{"formula": "In5N3As2", "sg": "I4/mmm", "case": "at 6 GPa", "xc": "DFT-PBEsol", "atomic volume [Å³/atom]": 16.4}
{"formula": "triclinic C7H6N4Te", "sg": "P-1, no. 2", "xc": "rVV10", "remark": "doubtful: the cell isn't fully relaxed", "atomic volume [Å³/atom]": 11.2}
{"formula": "monoclinic C2H6Hg2O6Te2", "sg": "C2/c, no. 15", "case": "under 6 GPa", "xc": "rVV10", "atomic volume [Å³/atom]": 10.6}
{"formula": "tetragonal Sr2CdPBi", "sg": "P4/mmm, no. 123", "xc": "AM05", "atomic volume [Å³/atom]": 32.7}
{"formula": "monoclinic cobalt monogermanide", "xc": "rVV10", "atomic volume [Å³/atom]": 13.7}
{"formula": "hexagonal LaAlSiO", "sg": "P6_3mc, no. 186", "case": "under 2.5 GPa", "xc": "PET-OMat-S+D3(BJ) (machine-learned potential)", "atomic volume [Å³/atom]": 18.8}
{"formula": "rhombohedral Zr3WSe6", "sg": "R-3, no. 148", "xc": "DFT-r2SCAN", "atomic volume [Å³/atom]": 22.2}
{"formula": "C3S8", "sg": "P-1", "xc": "r2SCAN+D3(BJ)", "atomic volume [Å³/atom]": 20.4, "expt.": "volume = 20.98 Å³/atom (diffraction)"}
{"formula": "monoclinic C22H18N4O6S2", "sg": "P2_1/c, no. 14", "case": "+1.5% uniaxial deformation along [100]", "xc": "HSE06+D3", "atomic volume [Å³/atom]": 10.0, "expt.": "unstrained C22H18N4O6S2 (P21/c): volume = 9.99 Å³/atom (123 K, diffraction)"}
{"formula": "cubic TiCu5", "sg": "F-43m, no. 216", "case": "+0.5% uniaxial deformation along [110]", "xc": "DFT-r2SCAN", "atomic volume [Å³/atom]": 12.5}
{"formula": "tetragonal Sr2Ag2SeTeF2", "sg": "P4mm, no. 99", "xc": "SevenNet-0 (machine-learned potential)", "atomic volume [Å³/atom]": 22.0}
{"formula": "tetragonal CePtPO", "sg": "P4/nmm, no. 129", "xc": "SCAN+rVV10", "atomic volume [Å³/atom]": 15.9}
{"formula": "orthorhombic La2Pd3Au4", "sg": "Fmmm, no. 69", "xc": "PET-OMat-S (machine-learned potential)", "atomic volume [Å³/atom]": 20.4}
{"formula": "rhombohedral In3GaAl3P7", "sg": "R3m, no. 160", "case": "(0001) biaxial strain, ε = +1%", "xc": "DFT-PBEsol", "atomic volume [Å³/atom]": 22.8}
{"formula": "orthorhombic ordered Ir2Si0.5Ge0.5", "sg": "Pmn2_1, no. 31", "xc": "DFT-HSE06", "atomic volume [Å³/atom]": 13.7}
{"formula": "In3Al2N4Sb", "sg": "R3m", "case": "at 1.5 GPa", "xc": "DFT-PBEsol", "atomic volume [Å³/atom]": 16.2}
{"formula": "wurtzite CdO", "sg": "P63mc", "case": "started as wurtzite", "xc": "DFT-HSE06", "atomic volume [Å³/atom]": 16.5, "expt.": "CdO (Fm-3m): volume = 12.94 Å³/atom (diffraction)"}
{"formula": "trigonal SnW2S8", "sg": "P-3m1, no. 164", "xc": "rev-vdW-DF2", "atomic volume [Å³/atom]": 26.4}
{"formula": "cubic CaGeSe2", "sg": "Fd-3m, no. 227", "xc": "DFT-PBEsol", "atomic volume [Å³/atom]": 23.8}
{"formula": "trigonal TiNiCuAl", "sg": "P-3m1, no. 164", "xc": "r2SCAN+rVV10", "atomic volume [Å³/atom]": 13.4}
{"formula": "monoclinic Y4In2O", "sg": "P2_1/m, no. 11", "case": "(001) biaxial strain, ε = +1%", "xc": "DFT-PBEsol", "atomic volume [Å³/atom]": 25.7}
{"formula": "NbRu3", "sg": "I4/mmm", "case": "-1.2% uniaxial strain along [001]", "xc": "SevenNet-l3i5 (machine-learned potential)", "atomic volume [Å³/atom]": 15.0}
{"formula": "tetragonal Ti2NbGa2", "sg": "P4/mbm, no. 127", "xc": "DFT-PBEsol", "atomic volume [Å³/atom]": 16.0}
{"formula": "monoclinic MgAg2SiTeSe3", "sg": "Cm, no. 8", "case": "Cm ordering, 67% unlike pairs", "xc": "DFT-r2SCAN", "atomic volume [Å³/atom]": 26.5}
{"formula": "orthorhombic La3FeAl2O9", "sg": "Cmmm, no. 65", "case": "-0.8% uniaxial deformation along [010]", "xc": "PET-OMat-S (machine-learned potential)", "atomic volume [Å³/atom]": 11.1}
{"formula": "tetragonal WRh2", "sg": "I4/mmm, no. 139", "xc": "MACE-MPA-0 (machine-learned potential)", "atomic volume [Å³/atom]": 14.9}
{"formula": "rhombohedral Co4PtMn3", "sg": "R3m, no. 160", "xc": "MACE-MPA-0 (machine-learned potential)", "atomic volume [Å³/atom]": 12.2}
{"formula": "monoclinic La4ZnCd2HgSi4", "sg": "C2, no. 5", "case": "under 4.5 GPa", "xc": "DFT-PBEsol", "atomic volume [Å³/atom]": 22.4}
{"formula": "Nb2Co2SiGe", "sg": "P-4m2", "case": "-1.2% uniaxial strain along [001]", "xc": "DFT-r2SCAN", "atomic volume [Å³/atom]": 14.8}
{"formula": "orthorhombic C3H5N3O8", "sg": "Cmc2_1, no. 36", "xc": "SevenNet-l3i5+D3(BJ) (machine-learned potential)", "atomic volume [Å³/atom]": 10.2, "expt.": "volume = 10.48 Å³/atom (293 K, diffraction)"}
{"formula": "hexagonal ScIrAl", "sg": "P-62m, no. 189", "xc": "DFT-PBEsol", "atomic volume [Å³/atom]": 16.8}
{"formula": "cubic TiMnCo4", "sg": "F-43m, no. 216", "case": "(001) biaxial strain, ε = +1.5%", "xc": "MACE-MPA-0 (machine-learned potential)", "atomic volume [Å³/atom]": 12.5}